Simulation summary

Within r2SCAN+rVV10, the reaction O-H* + O-InMe2* → (O)2InMe* + CH4 (later ligand exchange; following O-H* + InMe3 → O-InMe2* + CH4; the grafted In is bonded to one O and one OH of the surface) on hydroxylated α-Al2O3(0001) surface (15.3 bridging OH nm⁻²) (surface supercell of 1.37 nm²) is found to have a d(H–C) at the TS (bond formed) of 1.57 angstrom, a d(In–O) at the TS (bond formed) of 2.21 angstrom, a transition-state interatomic distance of the O–H bond broken in the reaction of 1.13 angstrom, a transition-state interatomic distance of the In–C bond broken in the reaction of 2.64 angstrom and a lower bound on ν_imag at the transition state of 758 cm-1.
Within RPBE on rescaled r2SCAN geometries, interstitial H diffusion in Ti2CN (I41/amd, tetragonal) (remark: not checked against measurements) is found to have an E_m (3D diffusion, without ZPE) of 0.53 eV and a migration energy E_m for three-dimensional diffusion including r2SCAN ZPE of 0.39 eV.
the gas-phase reaction Ru(CO)4(PF3) → Ru(CO)4 + PF3 was studied in CCSD(T)//PBE0-D3(BJ), where its BDE_298 equals 141.4 kJ/mol.
A C atom (in a molecule with no bond to the surface; bonded to 2 H and 2 C; 0.4 Å below the adsorbate-free surface's top heavy atom) of intact adsorbed BuSH on am-SiO2 with a surface OH concentration of 4.1 per nm² (θ = 0.69 nm⁻²) was studied in PBEsol ΔSCF on r2SCAN+rVV10 geometries (remark: not checked against measurements; one small patch, and a learned potential made the glass; the surface is metastable, as it has a lower form), where its core-level C 1s binding-energy shift (relative to C bonded to 2 H and 2 C in gaseous BuSH, 1.52 and 1.53 Å from its heavy neighbours) equals -0.35 eV.
Within optB88-vdW//r2SCAN+rVV10, the reaction Ru(PhEt)(Et-chd) → Ru(PhEt)* + Et-chd (Ru(PhEt)(Et-chd) = (1-ethyl-1,4-cyclohexadiene)(ethylbenzene)ruthenium) on amorphous HfO2 film surface with an areal OH density of 6.7/nm² (supercell area of 1.19 nm²) (remark: r2SCAN+rVV10 missed its lab check on barriers; a higher saddle may lie on the way; a lower path may exist; a structure isn't fully relaxed; one patch of a glass that a learned potential made; the saddle may be that of another motion) is found to have a transition-state energy relative to the separated reactants of 0.93 eV.
(111) cleavage through a layer of substitutional Be on Si sites in silicon (Fd-3m, cubic) (1 Be per 4 primitive in-plane unit cells (planar density 1.95 × 10¹⁴ cm⁻²), electrically neutral cell, fracture plane between layers initially 2.36 Å apart) was studied in HSE06 on r2SCAN geometries (remark: not checked against measurements; may depend on the slab's thickness; less certain, as the guest may lift the face's reconstruction), where its segregation energy per Be atom from the bulk to the relaxed fracture surface (negative for an embrittler) equals -2.23 eV, its relaxed (W_sep − W_sep,pure)/W_sep,pure equals -22.7 % and its relaxed work of separation W_sep (both surfaces combined) equals 2.36 J/m2.
Within HSE06 hybrid DFT, B_i in GeAsSe (Pnna, orthorhombic) (μ_i = μ_i(pure element) for every species) (remark: a lower state may be missing; the guest may have taken a host atom's site; not checked against measurements) is found to have a defect formation energy at mid-gap of 2.01 eV, a q minimizing the formation energy E_f(q) at E_F = E_g/2 above the VBM of 1 e and an E_f(q = +1, E_F = E_VBM) of 0.86 eV.
Within r2SCAN + Boltzmann transport with a constant relaxation time, Na3Cu4S4 (Pbam) (r2SCAN structure, axes c < a < b) (remark: this method missed its lab check on Hall coefficients for a constant mean free path; the mean Hall coefficient's sign depends on the scattering that is assumed; so anisotropic that a polycrystal's value can lie far from the mean; numerically unsure, as it hardly conducts in one direction) is found to have an initial slope dρ_H/dB of the ordinary Hall resistivity for B ∥ a at 295 K (negative if electron-like) of -1.61 ×10⁻¹⁰ m³/C, an initial slope dρ_H/dB of the ordinary Hall resistivity for B ∥ b at 295 K (negative if electron-like) of -6.67 ×10⁻¹⁰ m³/C, an ordinary weak-field Hall coefficient at 295 K with the field along the c axis (negative for electron-like carriers) of 35.3 ×10⁻¹⁰ m³/C and an ordinary ⟨R_H⟩ (295 K, B → 0, orientation average) of 8.99 ×10⁻¹⁰ m³/C.
a free-standing (101) film of 8 cation layers cut from polar orthorhombic (Pca21) ZrO2 (polar axis c, with 1 H2O taken up on each face per 37 Å² cell) was studied in one-shot HSE06 on r2SCAN+rVV10 orbitals and geometries (remark: not checked against measurements; it may have no barrier to the lower form; sensitive to the arrangement of H; only metastable), where its ionization potential change ΔI compared with the bare slab (bulk valence band top to vacuum level, both faces averaged) equals 0.29 eV.
Within r2SCAN-D4//ωB97X-D3(BJ), the removal of one iodine atom from an isolated SnHI3 molecule to leave SnHI2 (remark: not checked against measurements) is found to have a bond strength (BDE, 0 K) of 2.38 eV.
Within DFT (PBEsol), the Σ25 (430)[001] symmetric tilt grain boundary in CsCl-type IrAl (remark: not checked against measurements; a lower structure may exist; may depend on the cell's size) is found to have a grain-boundary energy, γ_GB of 1.354 J/m2.
the reaction Ru(tmm)(CO)* → Ru(CO)* + tmm* on Ru/Si-terminated CsCl-type RuSi(110) (tmm: trimethylenemethane) was studied in harmonic transition-state theory on rev-vdW-DF2 (remark: this method missed its lab check on barriers; the barrier may be too low, as DFT didn't follow the whole path; DFT didn't follow the whole path), where its log10 of the forward rate constant in s⁻¹ at 200 °C equals -5.7, its log10 of the forward rate constant in s⁻¹ at 300 °C equals -2.4, its log10 of the forward rate constant in s⁻¹ at 400 °C equals -0.1 and its log10 of the reverse reaction rate per site in s⁻¹ at unit coverages and 300 °C equals 5.4.
gaseous MoF4Cl⁻ (triplet, anion of: chlorotetrafluoromolybdenum) was studied in ωB97X-D3(BJ), where its shortest center-to-ligand Mo-F distance equals 1.865 angstrom, its maximum Mo–F distance (central atom to ligand) equals 1.961 angstrom, its Mo–Cl separation equals 2.414 angstrom, its smallest chlorine–molybdenum–fluorine angle equals 91 degrees, its largest Cl–Mo–F bond angle equals 180 degrees and its smallest F–Mo–F bond angle equals 89 degrees.
Co(Me-amd) adsorbed on Si-terminated CoSi2(111) (Me-amd: N,N'-dimethylacetamidinate) was studied in rev-vdW-DF2 (remark: this method missed its lab check), where its ΔE_form (ref. Co(s), CH4(g), NH3(g), H2(g)) equals 2.47 eV.
Within r2SCAN meta-GGA, Y3NiAl3Ge2 (P-62m, hexagonal) is found to have an a-axis length of 6.937 angstrom and a cell parameter along the c axis of 4.162 angstrom. In the lab, it shows a = 6.948, c = 4.157 Å (diffraction).
Within r2SCAN meta-GGA, an isolated [100] nanowire with a diameter of 1.3 nm, made of scandium trialuminide (Pm-3m, cubic) (32 atoms per unit cell, composition Al24Sc8, T = 300 K, transport along the wire axis) (remark: not checked against measurements) is found to have a ballistic-limit conductance (chemical potential shift Δμ = -0.2 eV) of 8.91 G₀, a ballistic-limit conductance (chemical potential shift Δμ = -0.1 eV) of 7.88 G₀, a ballistic-limit conductance (chemical potential shift Δμ = +0.1 eV) of 6.45 G₀ and a ballistic-limit conductance (chemical potential shift Δμ = +0.2 eV) of 6.96 G₀.
the He–Fe pair (neutral atoms, isolated) (lowest electronic state identified) was studied in scalar-relativistic r2SCAN, where its highest occupied molecular orbital energy at a separation of 0.25 Å equals -5.09 eV, its highest occupied molecular orbital energy at a separation of 0.3 Å equals -5.13 eV, its highest occupied molecular orbital energy at a separation of 0.35 Å equals -5.22 eV, its highest occupied molecular orbital energy at a separation of 0.4 Å equals -5.34 eV, its highest occupied molecular orbital energy at a separation of 0.45 Å equals -5.46 eV and its highest occupied molecular orbital energy at a separation of 0.5 Å equals -5.53 eV.
Within r2SCAN ΔSCF on r2SCAN+rVV10 geometries, an O atom (bonded to H and C) of intact adsorbed acetic acid on adsorbate-free β-Si3N4(0001) (θ = 0.67 nm⁻²) (remark: not checked against measurements; the surface is metastable, as it has a lower form; at best metastable, as a reacted form is lower) is found to have an O 1s core-level shift (CLS) from the O with H and C as bonded neighbors in an isolated AcOH molecule of -2.12 eV, an initial-state part of the O 1s shift (relative to O bonded to H and C in gaseous AcOH) of -0.56 eV and a final-state (screening) part of the O 1s shift (relative to O bonded to H and C in gaseous AcOH) of -1.56 eV.
Within PBEsol with spin–orbit coupling + Landauer transport, the Σ7 (321)[-111] symmetric tilt grain boundary in bcc Ta (remark: the same calculation in r2SCAN missed its lab check) is found to have a RA of 0.664 fΩ m², a mean reflection coefficient for electrons of 53.9 % and a Landauer G/A of 0.8115 ×10¹⁵ S/m².
Sc_In in indium gallium zinc oxide (R3m, rhombohedral) (single-mode relaxation time approximation, ordered lattice, neutral defects, n_def = 1e20 cm⁻³, T = 300 K) was studied in PBEsol (partly with r2SCAN force constants) + T-matrix and Boltzmann transport (remark: the same calculation in r2SCAN missed its lab check; the real, disordered material conducts heat much less well), where its frequency below which phonons contribute 50% of κ_L equals 1.6 THz and its phonon mean-free-path threshold below which 50% of heat conduction occurs equals 200 nm.
Within LAK on r2SCAN geometries, a Ga atom (bonded to 4 O at 1.86 to 1.88 Å) in non-crystalline Ga2O3 (non-defective cell, melt-quench realization 4) (remark: such values missed their lab check; a learned potential made the glass) is found to have a ⁷¹Ga NMR quadrupolar coupling parameter C_Q of -19.5 MHz.
Within rev-vdW-DF2, a supported Rh_3 cluster on bare α-MoO3(010) (no chemical reaction with the support) (remark: the same calculation in r2SCAN+rVV10 missed its lab check; may include a change of the surface itself; an atom lies within the surface) is found to have an energy of the heaped or upright form less the flat-lying form of 0.23 eV.
The reaction Si-N + H2O → Si-OH + H-N of one molecule with one Si-N bond in Si-rich a-SiN:H with 13 at.% H (Si52N56H16 model) (at one 1.75 Å bond picked for a low transition state, with the attacked Si bonded to 3 N and 1 Si, and the leaving N to 1 H and 2 Si at angles of 109° and 123° to the bond) was studied in transition-state theory on r2SCAN+rVV10 (remark: not checked against measurements; the glass is a bond-switching model; the attacked bond doesn't fully break; no tunnelling or back reaction), where its decadic logarithm of the kinetic prefactor in s⁻¹ with the zero-point vibrational term at 25 °C equals 12.2, its decadic logarithm of the rate coefficient in s⁻¹ for a molecule in the site neighbouring the bond at 400 °C equals 7.2, its log10 per-bond rate (s⁻¹, equilibrated with 1 bar of gas, 400 °C) equals 4.9, its decadic logarithm of the kinetic prefactor in s⁻¹ with the zero-point vibrational term at 400 °C equals 11.3, its decadic logarithm of the rate coefficient in s⁻¹ for a molecule in the site neighbouring the bond at 900 °C equals 8.7 and its log10 per-bond rate (s⁻¹, equilibrated with 1 bar of gas, 900 °C) equals 5.0.
Within TASK, an oxygen vacancy near the a-Al2O3/β-Ga2O3(-201) interface (distance to interface 2 = 5.4 Å, in a-Al2O3, Al coordination number 3) (remark: one site in one model; shallow levels aren't counted; a lower structure may be missing) is found to have a stable charge with the Fermi level at the VBM of β-Ga2O3 of 2 e and a stable charge with the Fermi level at the CBM of β-Ga2O3 of 0.00 e.